HSE06 predicts that Hf substituting for Ti in TiIrCo2 in P4/mmm (1 in 8) has a density of states within about 0.4 eV of the Fermi level of 0.525 states/eV per atom.
HSE06+D3(BJ) gives neutral tellurium on the sulfur site (Te_S) (site 5 of 5) in Nb2W2S5Te3 in No. 156 (36-atom cell) a density of states within about 0.4 eV of the Fermi level of 0.361 states/eV per atom.
HISS predicts that VMo in No. 227 has a density of states within about 0.4 eV of the Fermi level of 0.761 states/eV per atom.
r2SCAN gives Mn substituting for Mo in HfZr2MoC4 in R3m (1 in 4) a density of states within about 0.4 eV of the Fermi level of 0.246 states/eV per atom, a spin polarisation near the Fermi level of 2.34 %, a net spin moment of the cell of 2.783 μB and a largest spin moment on one atom of 2.914 μB.
PBEsol gives U3Si2C2 in No. 139 a density of states within about 0.4 eV of the Fermi level of 1.515 states/eV per atom, a spin polarisation near the Fermi level of 43.44 % and a largest spin moment on one atom of 1.241 μB.
BEEF-vdW gives gallium substituting for silicon (Ga_Si) in LaIrSiN in No. 129 (1 in 8) a density of states within about 0.4 eV of the Fermi level of 0.353 states/eV per atom.
BEEF-vdW predicts that a neutral vacancy on the iron sublattice (V_Fe) (site 1 of 5) in Fe14AlSi in No. 123 (32-atom cell) has a density of states within about 0.4 eV of the Fermi level of 0.802 states/eV per atom, a spin polarisation near the Fermi level of -25.24 %, a net spin moment of the cell of 62.42 μB and a largest spin moment on one atom of 2.485 μB.
r2SCAN gives S substituting for O (next to 4 Ba and 2 La) in Ba3LaO4 in P-1 (1 in 16) a density of states within about 0.4 eV of the Fermi level of 0.243 states/eV per atom.
PBEsol predicts that sodium substituting for strontium (Na_Sr) in cubic strontium ferrate(IV) (1 in 7) has a density of states within about 0.4 eV of the Fermi level of 0.242 states/eV per atom, a spin polarisation near the Fermi level of -27.84 %, a net spin moment of the cell of 23.68 μB and a largest spin moment on one atom of 2.642 μB.
r2SCAN+SOC gives vanadium substituting for niobium in Nb2MoNi in No. 123 (1 in 16) a density of states within about 0.4 eV of the Fermi level of 0.805 states/eV per atom.
MS1 gives Zr2Rh2Au in P4/mbm a density of states within about 0.4 eV of the Fermi level of 0.649 states/eV per atom.
Measurements on CoS2 (Pa-3) find an ordered moment of 0.9 μB (pyrite, for Co, 2 K). r2SCAN gives cobalt disulfide in No. 205 a density of states within about 0.4 eV of the Fermi level of 0.321 states/eV per atom, a spin polarisation near the Fermi level of 99.97 % and a largest spin moment on one atom of 1.049 μB.
rSCAN gives ScZrCoZn in No. 216 a density of states within about 0.4 eV of the Fermi level of 0.714 states/eV per atom.
PBEsol predicts that substitutional bismuth on the iridium site in trigonal IrGe₄ in P3₁21, No. 152 (1/6 substitution) has a density of states within about 0.4 eV of the Fermi level of 0.307 states/eV per atom.
r2SCAN gives bismuth substituting for tin (Bi_Sn) (next to 4 Ge) in Sn2Ge3 in No. 15 (1 in 12) a density of states within about 0.4 eV of the Fermi level of 0.161 states/eV per atom.
PBEsol gives Sr2RhAuN in P4/mmm a density of states within about 0.4 eV of the Fermi level of 0.377 states/eV per atom, a shear modulus (Hill average) of 39.12 GPa, a Young's modulus (Hill average) of 100.3 GPa, an elastic constant C11 of 120.3 GPa, an elastic constant C12 of 26.70 GPa and an elastic constant C13 of 37.97 GPa.
HSE06 predicts that neutral platinum on the palladium site (Pt_Pd) (site 3 of 7) in PtPd14Cu in No. 38 (48-atom cell) has a density of states within about 0.4 eV of the Fermi level of 1.172 states/eV per atom.
HSE12s gives gallium substituting for aluminum (Ga_Al) in CaCuAl in No. 157 (1 in 9) a density of states within about 0.4 eV of the Fermi level of 0.408 states/eV per atom.
PBEsol gives manganese substituting for magnesium (Mn_Mg) in MgRu2Ge2 in No. 139 (1 in 5) a density of states within about 0.4 eV of the Fermi level of 0.413 states/eV per atom, a spin polarisation near the Fermi level of -10.03 %, a net spin moment of the cell of 4.835 μB and a largest spin moment on one atom of 4.394 μB.
r2SCAN predicts that Cu2Ru10Ir15Co9 in P3 (far pair) has a density of states within about 0.4 eV of the Fermi level of 0.977 states/eV per atom, a spin polarisation near the Fermi level of -3.04 %, a net spin moment of the cell of 17.89 μB, a largest spin moment on one atom of 1.964 μB and an interaction energy of the pair (negative for attraction) of 0.189 eV.
PBEsol gives a neutral vacancy on the iridium sublattice (V_Ir) (next to 4 Ir and 6 Si) in Ir3PtNi4Si8 in No. 6 (32-atom cell) a density of states within about 0.4 eV of the Fermi level of 0.275 states/eV per atom.
HSE06 predicts that a neutral vacancy on the iridium sublattice (V_Ir) in Mg3Ir2RhSn3 in No. 189 (27-atom cell) has a density of states within about 0.4 eV of the Fermi level of 0.358 states/eV per atom.
BEEF-vdW predicts that Nb10Ga3Sn3 in No. 1 has a density of states within about 0.4 eV of the Fermi level of 0.648 states/eV per atom.
TASK gives Nb3Fe7CoAl in No. 156 (remark: not the ground state) a density of states within about 0.4 eV of the Fermi level of 0.671 states/eV per atom, a spin polarisation near the Fermi level of 5.89 % and a largest spin moment on one atom of 2.689 μB.
r2SCAN+rVV10 predicts that a neutral He interstitial in Fe15Co in Pm-3m (32-atom cell) has a density of states within about 0.4 eV of the Fermi level of 0.630 states/eV per atom, a spin polarisation near the Fermi level of -55.39 %, a net spin moment of the cell of 82.58 μB and a largest spin moment on one atom of 2.822 μB.
PBEsol predicts that a neutral vacancy on the vanadium sublattice (v_V) in NbVAl2 in No. 123 (32-atom cell) has a density of states within about 0.4 eV of the Fermi level of 0.633 states/eV per atom.
PBEsol predicts that germanium substituting for manganese (Ge_Mn) in MnGa4 in No. 166 (1 in 6) has a density of states within about 0.4 eV of the Fermi level of 0.411 states/eV per atom, a spin polarisation near the Fermi level of 5.51 %, a net spin moment of the cell of 1.193 μB and a largest spin moment on one atom of 0.849 μB.
optB88-vdW predicts that neutral zirconium on the palladium site (Zr_Pd) in ZrPdSb in No. 62 (24-atom cell) has a density of states within about 0.4 eV of the Fermi level of 0.585 states/eV per atom.
AM05 predicts that Sc2Zr2Se3S3 in No. 6 has a density of states within about 0.4 eV of the Fermi level of 0.308 states/eV per atom.
OFR2 gives IrRh6Co7 in No. 156 a density of states within about 0.4 eV of the Fermi level of 1.191 states/eV per atom, a spin polarisation near the Fermi level of -9.25 % and a largest spin moment on one atom of 1.880 μB.
HSE06 gives RuCu3Al8 in No. 221 a density of states within about 0.4 eV of the Fermi level of 0.352 states/eV per atom.
r2SCAN predicts that manganese substituting for copper (Mn_Cu) in Sr3Cu2Ga7 in No. 12 (1 in 6) has a density of states within about 0.4 eV of the Fermi level of 0.367 states/eV per atom, a spin polarisation near the Fermi level of -3.07 %, a net spin moment of the cell of 4.131 μB and a largest spin moment on one atom of 3.975 μB.